Computed values

Task: estimate the r2SCAN meta-GGA result for Na3Ca2SbO6 in C2/m.
Answer: ε_elec from r2SCAN 3.11

Task: estimate the r2SCAN meta-GGA result for Cs2CaSnO4 in Pnma (temperature: 300).
Answer: lattice thermal conductivity along the most conductive direction at 300 K (BTE, r2SCAN) 0.92 W/(m·K), Tr(κL)/3 of the isotopically pure material at 300 K (BTE, r2SCAN functional) 0.85 W/(m·K), four-phonon scattering fraction for heat-carrying modes at 300 K from the Boltzmann transport equation with r2SCAN 17 % and phonon mean free path at 50% cumulative lattice thermal conductivity at 300 K (BTE, r2SCAN) 4.3 nm

Q: What does r2SCAN meta-GGA give for Cs3LuSc2O6 in Pna21?
A: The crystallographic density Dx is 4.85 g/cm^3, the E_hull (compound itself excluded from the hull) is 8 meV atom⁻¹ and the cohesive energy per atom is 5.52 eV/atom.

Task: estimate the r2SCAN meta-GGA result for hexagonal TaWSe2S2 in P-6m2, no. 187.
Answer: crystallographic density Dx 7.71 g/cm^3, cohesive energy per atom 5.39 eV/atom and N(EF) 0.448 per eV per atom

Q: What does r2SCAN meta-GGA give for tetragonal LiLuO2 in P-42_1m, no. 113?
A: The mean atomic volume is 11.4 Å3/atom.

Task: estimate the r²SCAN+rVV10 result for cubic Cs2HfCl6 in Fm-3m, no. 225.
Answer: total magnetic moment per atom 0.00 μB per atom

Q: What does r²SCAN+rVV10 give for Ac2ScAlO6 in Fm-3m?
A: The formation energy from the elements is -3.78 eV/atom.

Task: estimate the r²SCAN+rVV10 result for cubic Li2HgSn in Fm-3m, no. 225.
Answer: crystallographic density Dx 7.58 g/cm^3, E_hull (compound itself excluded from the hull) 16 meV atom⁻¹, cohesive energy per atom 2.21 eV/atom and N(EF) 0.30 per eV per atom

Task: estimate the r2SCAN meta-GGA result for BaCaS2 in R-3m.
Answer: mean atomic volume 27.9 Å3/atom

As measured, MgCrF6 (R-3) has a volume of 12.29 Å³/atom (diffraction).
Q: What does r²SCAN+U give for rhombohedral MgCrF6 in R-3, no. 148?
A: The mean atomic volume is 12.0 Å3/atom.

Q: What does GGA-PBEsol give for LiTl in Pm-3m?
A: The Allen–Dynes log-average phonon frequency (SOC included) is 7.1 meV, the λL (clean limit, with SOC) is 34 nm, the intrinsic coherence length ξ0 (SOC included) is 581 nm, the superconducting gap variation over the Fermi surface with SOC is 18 % and the twice the first moment of the Eliashberg function α²F(ω) with SOC is 121 meV².

In experiments on TlReO4 (P21/c), the volume is 18.22 Å³/atom (diffraction).
Task: estimate the r²SCAN+rVV10 result for orthorhombic TlReO4 in Pnma, no. 62.
Answer: mean atomic volume 16.9 Å3/atom

As measured, SrMg2Sb2 (P-3m1) has a density of 4.2 g/cm³ (Al2CaSi2 type, X-ray density).
Q: What does r²SCAN+rVV10 give for trigonal SrMg2Sb2 in P-3m1, no. 164?
A: The crystallographic density Dx is 4.20 g/cm^3, the E_hull (compound itself excluded from the hull) is -121 meV atom⁻¹ and the cohesive energy per atom is 3.16 eV/atom.

Task: estimate the GGA-PBEsol result for Au2TlPb2Sn in P-4m2.
Answer: total magnetic moment per atom 0.00 μB per atom

Experiment gives TlCl (Pm-3m) a band gap of 3.2 eV (single crystal, luminescence excitation spectra).
Task: estimate the GW (G0W0 from r²SCAN) result for TlCl in Cmcm (start: r²SCAN).
Answer: calculated band gap 3.95 eV

Q: What does linear response in PBEsol give for cubic Sc2MgTl in Fm-3m, no. 225?
A: The EPC constant λ is 0.19.